| crystal | space group | case | theory | remark | result | measured |
|---|---|---|---|---|---|---|
| LuCeSn6 | P4/mmm, tetragonal | - | SevenNet-0 (machine-learned potential) | - | Voigt–Reuss–Hill shear modulus 7.88 GPa; VRH Young's modulus 22.70 GPa; elastic constant C11 73.28 GPa; elastic constant C12 52.63 GPa; elastic constant C13 61.22 GPa; elastic constant C33 64.52 GPa | - |
| C15 MgCu2 | - | at 10 GPa | SevenNet-l3i5 (machine-learned potential) | - | atomic volume 13 Å3/atom | MgCu2 (Fd-3m) at ambient pressure: volume = 14.42 Å³/atom (diffraction) |
| Na3Ba3BiP2 | P-6, hexagonal | +3.6% shear strain between [0001] and [11-20] | HSE06@PBE | - | computed Eg (direct) 1.113 eV | - |
| MgCdS2 | R-3m, rhombohedral | at 12 GPa | HSE06@PBE | - | computed Eg (direct) 2.745 eV | - |
| Ti4GaAl3 | Pmmm, orthorhombic | - | DFT (PBE) | - | atomic volume 16 Å3/atom | - |
| B2Te3 | R-3c, rhombohedral | - | rev-vdW-DF2 | - | directionally averaged hole effective mass (harmonic mean) 0.340 mₑ | - |
| CeNi5 | P6/mmm, hexagonal | at 12 GPa, started as Imm2 | DFT (PBEsol) | - | atomic volume 12 Å3/atom | CeNi5 (P6/mmm) at ambient pressure: volume = 13.62 Å³/atom (diffraction) |
| Al7Ga2P3As6 | Cm | -4.5% uniaxial strain along [100], other dimensions held | DFT (PBEsol) | - | directionally averaged hole effective mass (harmonic mean) 0.247 mₑ; ΔE vs. the undeformed cell 20.74 meV atom⁻¹; σ_uniaxial (tensile > 0) -6.793 GPa | - |
| VBiCl | P3m1, trigonal | - | rev-vdW-DF2 | - | atomic volume 23 Å3/atom | - |
| Ni4VGeO8 | Imm2, orthorhombic | - | PBE+U | - | net magnetization 0.1 Bohr magnetons per atom | - |
| CoTi2 | Fm-3m, cubic | - | DFT (PBEsol) | - | N(E) within ~0.2 eV of EF 0.963 states/eV per atom; ħω_p (directional average) 4.526 eV; ρ × λ (directional average) 8.307 10⁻¹⁶ Ω m² | - |
| WMoO6 | P4cc, tetragonal | - | RPBE | doubtful | directionally averaged hole effective mass (harmonic mean) 3.239 mₑ | - |
| HgGaTe2 | P-6m2 | - | vdW-DF | - | N(E) within ~0.2 eV of EF 0.120 states/eV per atom | - |
| WMoN2 | R3, rhombohedral | +2.4% biaxial strain in the (11-20) plane | DFT (PBEsol) | doubtful | ΔE vs. the undeformed cell 26.73 meV atom⁻¹ | - |
| Ti4NbN5 | I4/m | -1.5% biaxial strain in the (001) plane | DFT (r2SCAN) | doubtful: the k-mesh, or the interpolation on it, may be too coarse | N(E) within ~0.2 eV of EF 0.356 states/eV per atom | - |
| Ba2AuGaO4 | P4/mmm | - | SevenNet-0 (machine-learned potential) | - | Voigt–Reuss–Hill shear modulus 39.59 GPa; VRH Young's modulus 102.2 GPa; elastic constant C11 152.1 GPa; elastic constant C12 86.41 GPa; elastic constant C13 44.08 GPa; elastic constant C33 107.5 GPa | - |
| t-selenium | - | - | DFT (PBE) | - | mass density 4.425 g/cm3; average nearest-neighbor distance ⟨dNN⟩ 2.404 angstrom; c lattice constant 5.048 angstrom; average distance from the Se site to its 2 nearest neighbors 2.404 angstrom | density = 4.8 g/cm³ (grey, 298 K), a = 4.36, c = 4.96 Å (γ) |
| InGaY2N4 | P-42m | - | DFT (r2SCAN) | - | atomic volume 16 Å3/atom | - |
| Al3P2As | P3m1, trigonal | +1.5% biaxial strain in the (10-10) plane | PET-MAD-S 1.6 (machine-learned potential) | - | atomic volume 22 Å3/atom | - |
| PbSi2 | P3m1, trigonal | - | DFT (PBEsol) | - | atomic volume 25 Å3/atom | - |
| Ba2ScTaO6 | P4/mmm, tetragonal | +1.5% uniaxial strain along [100] | DFT (PBE) | - | computed Eg (direct) 1.283 eV | unstrained Ba2ScTaO6 (Fm-3m): band gap = 4.66 eV (powder, diffuse reflectance) |
| CdZnSi | P-6m2 | - | rSCAN | - | N(E) within ~0.2 eV of EF 0.366 states/eV per atom | - |
| VCuCl2F | C2/m, monoclinic | - | optB88-vdW+U | - | maximum atom-resolved spin moment 2.668 μB | - |
| Hf2ZrTiO8 | P2, monoclinic | +0.8% uniaxial strain along [001] | hybrid DFT (HSE06) | - | computed Eg (direct) 4.532 eV | - |
| wurtzite CdSe | P63mc | - | r2SCAN+rVV10 | - | K0 54 GPa | bulk modulus = 53 GPa (wurtzite) |
| Ta2NbMoCo8 | P3m1, trigonal | +0.8% uniaxial strain along [0001] | PET-OMat-S (machine-learned potential) | - | atomic volume 13 Å3/atom | - |
| Mg3Zn5O8 | C2, monoclinic | - | DFT (PBE) | - | atomic volume 13 Å3/atom | - |
| Ag3Cu3Sn2 | Pm, monoclinic | +1.5% biaxial strain in the (001) plane | DFT (PBEsol) | - | atomic volume 16 Å3/atom | - |
| CdBiSbTe4 | - | 2D sheet, on the lattice of MnBiSbTe4 | hybrid DFT (HSE06) | - | IP 5.0 eV | - |
| Mo2S2SeTe | P3m1 | -2% biaxial strain in the (0001) plane | rev-vdW-DF2 | - | computed bandgap energy 0.4 eV | - |
| ZrTa2C3 | P-3m1, trigonal | - | DFT (r2SCAN) | - | atomic volume 12 Å3/atom | - |
| ZrSi3O8 | C222 | - | DFT (PBE) | - | atomic volume 10 Å3/atom | - |